r²SCAN+rVV10 predicts that monoclinic Bi$_{2}$TmNa$_{3}$Se$_{6}$ [C2/m] has a volume of 25.7 Å³ per atom.
r²SCAN+rVV10 predicts that K₂TiBr₄F₂ [C2/m] has a volume of 25.0 Å³ per atom.
r²SCAN+rVV10 gives monoclinic Sr$_{6}$P$_{2}$ON [C2/m] a volume of 24.7 Å³ per atom.
r²SCAN+rVV10 predicts that C6H5K2NaO7 [P-1] has a volume of 10.8 Å³ per atom. In experiments on it, the volume is 11.25 Å³/atom (300 K, diffraction).
r²SCAN predicts that tetragonal SnRu$_{5}$Sc$_{2}$B$_{2}$ [P4/mbm] has a volume of 13.8 Å³ per atom.
r²SCAN+rVV10 gives rhombohedral BeZnTe$_{2}$ [R3m] a volume of 25.3 Å³ per atom.
r²SCAN predicts that cubic Al$_{12}$Mg$_{16}$Y [I$\bar{4}$3m] has a volume of 19.8 Å³ per atom.
r²SCAN gives PdAu2Bi2 [C2/m] a volume of 22.1 Å³ per atom.
r²SCAN+rVV10 predicts that rhombohedral SnCrS$_{3}$ [R$\bar{3}$] has a volume of 20.9 Å³ per atom.
r²SCAN gives Sr2ZnZrS5 [Cmc21] a volume of 22.9 Å³ per atom.
r²SCAN+rVV10 predicts that orthorhombic C$_{12}$I$_{4}$F$_{6}$ [P2$_{1}$2$_{1}$2] has a volume of 17.9 Å³ per atom. Experiment gives it a volume of 18.38 Å³/atom (110 K, diffraction).
r²SCAN predicts that tetragonal Al$_{4}$Ir$_{3}$Fe [I4/mmm] has a volume of 12.9 Å³ per atom.